We ran DFT (r2SCAN) on hexagonal tungsten monocarbide and found that its density of states N(E) averaged over approximately E_F ± 0.2 eV is 0.147 states/eV per atom.

When trigonal Al4Se3S (#156) (+2.4% biaxial strain parallel to (0001), zero out-of-plane strain) is calculated with r²SCAN+rVV10, the harmonic mean of the directional hole effective masses is 0.565 m₀.

We ran DFT-PBEsol on briartite (Cu2FeGeS4) and found that its density of states N(E) averaged over approximately E_F ± 0.2 eV is 0.323 states/eV per atom, its degree of spin polarisation around E_F is -48.30 % and its highest spin moment of any atom is 2.980 μB. Experimentally, Cu2FeGeS4 (I-42m) has an ordered moment of 3.5 μB (for Fe, give or take 0.3, at 4.2 K, by neutron diffraction, on a powder).

We ran DFT (LDA) on tetragonal TiWCr2C2 (#99) and found that its density of states N(E) averaged over approximately E_F ± 0.2 eV is 0.607 states/eV per atom.

When orthorhombic arsenic sulfoiodide (#62) (-2% biaxial strain parallel to (001)) is calculated with PBE0@PBE, the computed energy gap is 2.63 eV.

When tetragonal InAlP2 (#115) is calculated with DFT-PBE, the computed smallest valence-to-conduction band gap at the same k-point is 1.569 eV. In the lab, Al0.5In0.5P (alloy, F-43m) shows a smallest direct gap of 2.69 eV (film, 5 K).

When tetragonal LaFeSi (#129) ([110] axis strained uniaxially by +0.5%) is calculated with DFT-PBEsol, the mean transverse strain ε_trans is -0.142 %.

When cubic distrontium silicide (#225) (in the unit cell of Ca2Si) is calculated with SevenNet-l3i5 (machine-learned potential), the v_L (polycrystal) is 4.475 km/s, the speed of sound (shear waves, polycrystal) is 1.557 km/s and the elastic-constant Debye temperature T_D is 168.3 K.

When Ta2O5 (Cmmm) is calculated with optB88-vdW, the volume is 14.0 Å³ per atom. When Ta2O5 (Pmmm) is measured, the volume is 12.73 Å³/atom (diffraction).

When monoclinic Co4HfZrSi4 (#12) is calculated with DFT (LDA) (remark: doubtful: it includes the strain energy of another functional's geometry), the formation enthalpy is -0.87 eV per atom.

When tetragonal Cs2ScAgCl6 (#123) (P4/mmm ordering, 33% unlike pairs) is calculated with DFT (r2SCAN) (remark: doubtful: it includes the strain energy of another functional's geometry), the total energy with respect to the Fm-3m-ordered phase is 69.80 meV per atom.

When hexagonal HgGaSeTe (#187) is calculated with DFT (LDA) (remark: doubtful), the density of states N(E) averaged over approximately E_F ± 0.2 eV is 0.038 states/eV per atom.